| Compound | Symmetry | Case | expt. | Method | Remark | Valence band maximum below the vacuum level [eV] |
|---|---|---|---|---|---|---|
| t-ZrO2 | - | (1 0 0) facet, 7.2 Å film | - | optB88-vdW | - | 6.34 |
| SnO2 | P42/nmc | (100) surface, 14.4 Å film | SnO2 (rutile, P42/mnm): ionisation energy = 8.5 eV | RPBE | - | 6.49 |
| Pb2P2S7 | C2 | (0 0 1) facet, 14.6 Å film | - | PW91 | - | 5.78 |
| KBiS2 | R-3m | (11-20) surface, 4.2 Å film | - | r²SCAN | - | 4.65 |
| In2PBr | Pmn21 | (100) surface, 8.3 Å film | - | RPBE | - | 4.83 |
| Al3P2As | Pmn2_1 | (1 0 0) facet, 5.9 Å film | - | LDA | - | 5.56 |
| strontium hafnium titanium oxide (Sr2HfTiO6) | I4/m | (1 0 0) facet, 11.2 Å film | - | GGA-PBEsol | - | 6.25 |
| rubidium tin fluoride (Rb2SnF6) | P-3m1 | (10-10) facet, 21.4 Å film | - | GGA-PBEsol | - | 7.14 |
| theta-Al2O3 | - | (1 0 0) facet, 17.4 Å film | - | HSEsol | - | 8.21 |
| B4N3P | R-3m | ultrathin sheet, 3 layers | - | r²SCAN | doubtful | 5.96 |
| TlSe-type TlInS2 | - | (1 0 0) facet, 7.7 Å film | - | r²SCAN | - | 6.33 |
| SnSeS | - | ultrathin sheet | - | GGA-PBE | - | 6.07 |